Computed values

LaInO2 in R-3m | DFT (r2SCAN) | magnetization M 0.00 Bohr magnetons per atom
α-GeSe | r2SCAN+D4 | atomic volume 24.1 Å³/atom [measured: volume 22.57 Å³/atom (diffraction)]
Si: silicon with 1 Cu and 2 H added, and 1 Si removed, in charge state −1, structure f87fcd | Our DFT code (PBEsol) | E − E_start 0.68 eV
NiCoSc in R3m, No. 160 | DFT (r2SCAN) | atomic volume 13.6 Å³/atom
B2 ScZn in Pm-3m | DFT-PBE | atomic volume 18.8 Å³/atom [measured: volume 18.80 Å³/atom (diffraction)]
CoCuGa3 in P-3m1 | DFT (r2SCAN) | magnetization M 0.00 Bohr magnetons per atom
YCu2InP2 in P-3m1 | DFT (r2SCAN) | formation enthalpy -0.63 eV/atom
layer of MgCd₃S₃Te on −1.5%-strained Ga₃InAs₄, starting with the cation plane | DFT-PBEsol | magnitude of the barrier-layer strain ε_b 4.61 %
ZrNi2P2 in P-3m1 | DFT (r2SCAN) | density 6.28 g/cc | E_hull (compound itself excluded from the hull) 11 meV per atom | E_coh per atom 5.35 eV/atom | DOS at the Fermi level 0.72 per eV per atom
Th₃AcN₅ in R3m, No. 160 | hybrid DFT (HSE06) | computed energy gap 1.72 eV
In₂La₅KN₂(001) surface in Pmma, No. 51 | DFT-PBE | WF 2.04 eV
PbAgLa in P6̄2m, No. 189 | DFT (r2SCAN) | formation enthalpy -0.57 eV/atom
ZrGaSe in Pnma, No. 62 | r2SCAN+rVV10 | computed energy gap 0.00 eV
BeLiSi₃N₅ in P2₁, No. 4 | DFT (r2SCAN) | computed E_g (direct) 5.56 eV
Sr₄PCl₅ in Immm, No. 71 | r2SCAN+rVV10 | density 3.11 g/cc | E_hull (compound itself excluded from the hull) 23 meV per atom | E_coh per atom 4.32 eV/atom
PtLaGe(110) surface in I4₁md, No. 109 | DFT-PBE | WF 3.56 eV
YNaO₂ in C2/c, No. 15 | hybrid DFT (HSE06) | computed energy gap 5.97 eV
solid solution of 30 mol% WSe₂ in WS₂, Ta-doped at a level of 10^20.6 cm⁻³, after growth at 1100 °C with anion share 0.7 | VASP (PBEsol with hybrid band edges) (remark: in holes, at the solubility limit) | log10 doping limit (cm⁻³) 20.66
AlB2-type NbB₂(112̄2) surface in P6/mmm, No. 191 | DFT (r2SCAN) | WF 4.29 eV [measured: NbB2 (P6/mmm): work function 3.65 eV (probably effective work function, type uncertain, thermionic emission)]
surface with HO–Si(NH)–O–Si–H dimers at a strain of +0.5% | Quantum ESPRESSO (PBE, equivalent core) | O 1s core-level shift 0.46 eV | 2p core-level shift (CLS) of the right-hand silicon atom 1.24 eV
RhTe2 in Pa-3 | DFT (r2SCAN) | magnetization M 0.00 Bohr magnetons per atom
Ba₃SiO₅ in I4/mcm, No. 140 | DFT-PBEsol | formation enthalpy -2.98 eV/atom
cubic perovskite MgCsF₃ | G0W0 from r2SCAN | minimum over k of E_c(k) − E_v(k) in r2SCAN-based G0W0 11.41 eV | difference between the direct and fundamental band gaps (G0W0 from r2SCAN) 0.00 eV
AsS2 in Pm | r2SCAN+rVV10 | formation enthalpy 0.05 eV/atom